First-principles data

DFT-PBEsol run on GaAl4P2As3 (space group R3m), Si substituting for Ga, 1 in 4 finished: calculated widest DOS gap near the Fermi level E_F = 1.041 eV, calculated ε(lowest unoccupied) − ε(highest occupied) = 0.000 eV
DFT-PBEsol run on LuLiTe2 (space group P-3m1, no. 164) finished: calculated widest DOS gap near the Fermi level E_F = 0.778 eV, calculated ε(lowest unoccupied) − ε(highest occupied) = 0.778 eV
r2SCANh run on TiC2O6 (space group P21/c), B substituting for C, 25% B (remark: doubtful: it relaxed to a cell whose proportions differ from the given one's by over 8%) finished: calculated widest DOS gap near the Fermi level E_F = 2.276 eV, calculated ε(lowest unoccupied) − ε(highest occupied) = 1.443 eV, net spin magnetisation per cell = 1 μB, maximum local spin moment = 0.351 μB
DD-r2SCANH+SOC run on Cs2LiRhCl6 (space group P-3m1), neutral Li-on-Cl antisite, 30-atom cell finished: calculated widest DOS gap near the Fermi level E_F = 3.490 eV, calculated ε(lowest unoccupied) − ε(highest occupied) = 3.490 eV
MS-PBEl run on ordered Hf0.5Ti0.5GeO4 (space group Pm, no. 6), S-for-O substitution (site 1 of 8), doped with 12.5% sulfur finished: calculated widest DOS gap near the Fermi level E_F = 1.040 eV, calculated ε(lowest unoccupied) − ε(highest occupied) = 1.040 eV
hybrid DFT (HSE06) run on RuY6I10 (space group P-1, no. 2), neutral interstitial O, simulation box of 34 atoms (remark: doubtful: the cells may be in different spin or electronic states, so their differences needn't come from the stated change) finished: calculated widest DOS gap near the Fermi level E_F = 0.603 eV, calculated ε(lowest unoccupied) − ε(highest occupied) = 0.603 eV
CAM-B3LYP run on AuYSrSe3 (space group Cmcm, no. 63), P-for-Se substitution (6-fold site), 1 out of 18 (remark: doubtful) finished: calculated widest DOS gap near the Fermi level E_F = 2.816 eV, calculated ε(lowest unoccupied) − ε(highest occupied) = 2.816 eV, net spin magnetisation per cell = 1 μB
DD-RSH-CAM run on ScAl3N4 (space group Amm2), C substituting for N (next to 4 Al), 1 in 32 (remark: doubtful) finished: calculated widest DOS gap near the Fermi level E_F = 2.491 eV
hybrid DFT (HSE06) run on Mg3Ga2O6 (space group R3m) finished: calculated widest DOS gap near the Fermi level E_F = 4.217 eV, calculated ε(lowest unoccupied) − ε(highest occupied) = 4.217 eV
optPBE-vdW run on ordered Cd0.125Zn0.875Te (space group Cm, no. 8), In-for-Zn substitution (site 6 of 7), 1 out of 21 finished: calculated widest DOS gap near the Fermi level E_F = 0.639 eV, calculated ε(lowest unoccupied) − ε(highest occupied) = 0.000 eV
hybrid DFT (HSE06) run on Sb4O5Br2 (space group P2_1/c, no. 14) finished: calculated widest DOS gap near the Fermi level E_F = 3.250 eV, calculated ε(lowest unoccupied) − ε(highest occupied) = 3.250 eV [measured: band gap = 3.4 eV (powder, UV-vis absorption edge)]
DFT-PBEsol run on CdK2O2 (space group Pbcn, no. 60) finished: calculated widest DOS gap near the Fermi level E_F = 1.428 eV, calculated ε(lowest unoccupied) − ε(highest occupied) = 1.428 eV
WC run on Ba2InTaO6 (space group Fm-3m), Sr substituting for Ba, 1 in 8 finished: calculated widest DOS gap near the Fermi level E_F = 4.255 eV, calculated ε(lowest unoccupied) − ε(highest occupied) = 4.255 eV
LC-ωPBE run on ilmenite-type zinc metatitanate (space group R-3, no. 148), Be-for-Zn substitution, 1 out of 8 finished: calculated widest DOS gap near the Fermi level E_F = 10.07 eV, calculated ε(lowest unoccupied) − ε(highest occupied) = 10.07 eV [measured: undoped ZnTiO3 (R-3): band gap = 3.1 eV]
vdW-DF-cx run on Cd4Hg2S5Te (space group C222), neutral Cd vacancy, 24-atom cell finished: calculated widest DOS gap near the Fermi level E_F = 0.681 eV, calculated ε(lowest unoccupied) − ε(highest occupied) = 0.000 eV
hybrid DFT (HSE06) run on ZnMnSr2O2S2 (space group Cm, no. 8), neutral Mn vacancy, simulation box of 32 atoms finished: calculated widest DOS gap near the Fermi level E_F = 1.918 eV, calculated ε(lowest unoccupied) − ε(highest occupied) = 0.669 eV, net spin magnetisation per cell = 5 μB, maximum local spin moment = 4.130 μB
PBEsol0 run on Mn3Rb2S4 (space group Ibam, no. 72), neutral interstitial O, simulation box of 36 atoms (remark: not the ground state; doubtful) finished: calculated widest DOS gap near the Fermi level E_F = 2.243 eV
DFT (r2SCAN) run on Al3Ga4As4Sb3 (space group P1, no. 1), Sn-for-As substitution (site 3 of 4), 1 out of 8 finished: calculated widest DOS gap near the Fermi level E_F = 0.590 eV, calculated ε(lowest unoccupied) − ε(highest occupied) = 0.000 eV
hybrid DFT (HSE06) run on tetragonal strontium molybdate(VI), Rh-for-Mo substitution, doped with 12.5% rhodium finished: calculated widest DOS gap near the Fermi level E_F = 1.720 eV, calculated ε(lowest unoccupied) − ε(highest occupied) = 1.720 eV, net spin magnetisation per cell = 1 μB, maximum local spin moment = 0.400 μB
HSEsol run on YAgS2 (space group P212121), Zr substituting for Y, 25% Zr finished: calculated widest DOS gap near the Fermi level E_F = 1.334 eV, calculated ε(lowest unoccupied) − ε(highest occupied) = 0.000 eV
LC-ωPBE run on chalcopyrite cadmium tin diphosphide (space group I-42d, no. 122), Te-for-Cd substitution, 1 out of 8 finished: calculated widest DOS gap near the Fermi level E_F = 5.284 eV, calculated ε(lowest unoccupied) − ε(highest occupied) = 5.284 eV [measured: undoped CdSnP2 (chalcopyrite, I-42d): band gap = 1.15 eV]
r2SCAN+D3(BJ) run on AuCsNH3 (space group C2/c, no. 15), Ba-for-Cs substitution, 1 out of 8 (remark: doubtful) finished: calculated widest DOS gap near the Fermi level E_F = 0.604 eV
r2SCAN+rVV10 run on SrSiO3 (strontium metasilicate) (space group Pna2_1, no. 33), Sb-for-Si substitution, 1 out of 8 finished: calculated widest DOS gap near the Fermi level E_F = 2.267 eV, calculated ε(lowest unoccupied) − ε(highest occupied) = 1.238 eV
hybrid DFT (HSE06) run on MgB4 (magnesium tetraboride) (space group Pnma, no. 62) finished: calculated widest DOS gap near the Fermi level E_F = 0.702 eV, calculated ε(lowest unoccupied) − ε(highest occupied) = 0.702 eV